Q: What does vdW-DF2 give for C14H9I (Pnma) (at 1.5 GPa)?
A: The volume is 10.8 Å³/atom.
As measured, C14H9I (Pnma) at ambient pressure has a volume of 11.48 Å³/atom (293 K, diffraction).

Q: What does HISS give for Zr₄MnPd₃ (P4/mmm)?
A: The volume is 18.0 Å³/atom.

Task: estimate the hybrid DFT (HSE06) result for HfTiRh₆ (P4/mmm) (+2.4% biaxial strain in the (001) plane, other dimensions held).
Answer: calculated band gap 0.00 eV

Task: estimate the DFT (LDA) result for a two-dimensional crystal of InSiTe₃ (+1.5% biaxial strain in its plane).
Answer: electron affinity 4.62 eV

Task: estimate the DFT (r2SCAN) result for Ga₂GeO₅ (C2/c).
Answer: energy of formation -1.90 eV/atom

Q: What does MACE-MPA-0 (machine-learned potential) give for CaMgPH (P6₃mc)?
A: The volume is 18.5 Å³/atom.

Q: What does SCAN+rVV10 give for VMo₂Si₃C₆ (P3m1) (remark: doubtful: the cell isn't fully relaxed)?
A: The density of states within about 0.4 eV of the Fermi level is 0.296 states/eV per atom.

Task: estimate the rMS-RPBEl result for MnNi₅Zn₆ (Immm).
Answer: density of states within about 0.4 eV of the Fermi level 0.396 states/eV per atom, spin polarisation near the Fermi level -16.00 % and largest spin moment on one atom 3.538 μB

Q: What does DFT (LDA) give for Li2MgBr4 (Cmmm) (+1.6% uniaxial strain along [010])?
A: The energy relative to the unstrained cell is 0.601 meV/atom and the uniaxial stress, positive in tension is 0.592 GPa.

Task: estimate the DFT (PBEsol) result for LaBiAl2O6 (Imm2).
Answer: energy of formation -2.83 eV/atom

Q: What does PET-OMat-S (machine-learned potential) give for Ag₇Zn₃ (C2/m)?
A: The bulk modulus is 85 GPa.

Q: What does DFT (PBEsol) give for NbPt2Ni (I4/mmm) (on the lattice of HfPt2Ni)?
A: The elastic constant C13 is 168.7 GPa, the elastic constant C33 is 339.5 GPa, the elastic constant C44 is 120.5 GPa, the largest spin moment on one atom is 0.000 μB, the Poisson's ratio (Hill average) is 0.297 and the longitudinal speed of sound in a polycrystal is 4.870 km/s.

Q: What does PBEsol+DMFT give for Co₅Fe₃ (Pmmm)?
A: The largest lasting moment of a d shell in the paramagnet is 2.262 μB and the largest instantaneous moment of a d shell is 2.588 μB.

Q: What does SevenNet-0 (machine-learned potential) give for AgFeSnSe₄ (Imma)?
A: The volume is 23.2 Å³/atom.

Q: What does DFT (PBEsol) give for Pb₅TaSb₃O₁₅ (P3m1)?
A: The energy of formation is -1.58 eV/atom.

Q: What does DFT (r2SCAN) give for CsGeSbI₆ (P-31m)?
A: The mean electron mass is 1.01 m_e.

Task: estimate the DFT (LDA) result for Ru4Co (Immm).
Answer: density of states within about 0.2 eV of the Fermi level 1.133 states/eV per atom

Task: estimate the PBEsol+DMFT result for Ba₂MnZnO₂SeS (P3m1) (on the lattice of Sr2MnZnO2SeS).
Answer: largest lasting moment of a d shell in the paramagnet 4.754 μB and largest instantaneous moment of a d shell 4.780 μB

Task: estimate the DFT (PBEsol) result for BaFeCoO₆ (P312) (at 1.5 GPa).
Answer: elastic constant C44 37.93 GPa, largest spin moment on one atom 1.998 μB, Poisson's ratio (Hill average) 0.336, longitudinal speed of sound in a polycrystal 5.773 km/s, transverse speed of sound in a polycrystal 2.868 km/s and elastic Debye temperature 408.4 K

Q: What does DFT (r2SCAN) give for Nb₂ZnAl₃ (R-3m)?
A: The volume is 15.4 Å³/atom.

Q: What does PBEsol+SOC give for Cs₂WI₆ (Fm-3m)?
A: The density of states within about 0.2 eV of the Fermi level is 0.920 states/eV per atom.

Q: What does DFT (LDA) give for Ga₅N₄As (R3m) (remark: doubtful: it includes the strain energy of another functional's geometry)?
A: The energy of formation is -0.60 eV/atom.

Task: estimate the DFT (PBEsol) result for Hf₂Nb₇C₆ (P1).
Answer: volume 13.0 Å³/atom

Q: What does rev-vdW-DF2 give for SnSe₂ (P6₃/mmc)?
A: The calculated band gap is 0.00 eV.
Experimentally, SnSe2 (P-3m1) has a band gap of 1.03 eV (n-type).

Q: What does DFT (r2SCAN) give for In₂Ga₄AlSb₇ (R3m) (+3% biaxial strain in the (11-20) plane)?
A: The lattice constant a is 4.514 Å, the lattice constant c is 78.28 Å, the density is 5.123 g/cm³, the mean distance to the nearest neighbour is 2.725 Å, the shortest distance from In to its first shell of neighbours is 2.799 Å and the longest distance from In to its first shell of neighbours is 2.897 Å.

Task: estimate the SevenNet-0 (machine-learned potential) result for CdPb₃Se₂Te₂ (R3m).
Answer: energy of formation -0.48 eV/atom

Task: estimate the DFT (LDA) result for YScAu₂Si₂ (P3m1) (at 12 GPa).
Answer: density of states within about 0.2 eV of the Fermi level 0.342 states/eV per atom

Q: What does MACE-MPA-0 (machine-learned potential) give for Mg₂Cd₂ZnSe₅ (R3m)?
A: The energy of formation is -0.76 eV/atom.

Q: What does DFT (PBEsol) give for SbPS2Se2 (P1)?
A: The transverse speed of sound in a polycrystal is 1.590 km/s and the elastic Debye temperature is 178.6 K.

Task: estimate the DFT (LDA) result for TiZrSnS₆ (R3).
Answer: calculated band gap 0.15 eV

Task: estimate the DFT (r2SCAN) result for Ga₇N₆Sb (R3m).
Answer: density 6.022 g/cm³, mean distance to the nearest neighbour 2.005 Å, lattice constant a 3.178 Å, lattice constant c 65.63 Å and mean distance from the N site to its 4 nearest neighbours 1.951 Å

Task: estimate the DFT (PBEsol) result for Sr4Sn3Si (Pmm2) (+3% uniaxial strain along [001]).
Answer: density of states within about 0.2 eV of the Fermi level 0.471 states/eV per atom, energy relative to the unstrained cell 5.037 meV/atom and uniaxial stress, positive in tension 1.635 GPa